Simulation summary

| formula | symmetry | measured | functional | result |
|---|---|---|---|---|
| barium copper sulfide fluoride | P4/nmm | band gap = 3.2 eV (optical measurement) | HSE06 | calculated band gap 2.76 eV |
| Be2MoI2Cl5 | Pc | - | r²SCAN+U | E_form -1.24 eV/atom |
| Ba2Ca2As2O | I4/mmm | - | HSE06 | calculated band gap 1.09 eV |
| pentamagnesium digallide | Ibam | formation enthalpy = -48.53 kJ/mol (derived from measured fusion and liquid mixing enthalpies, fusion and mixing calorimetry) | r²SCAN | E_form -0.14 eV/atom |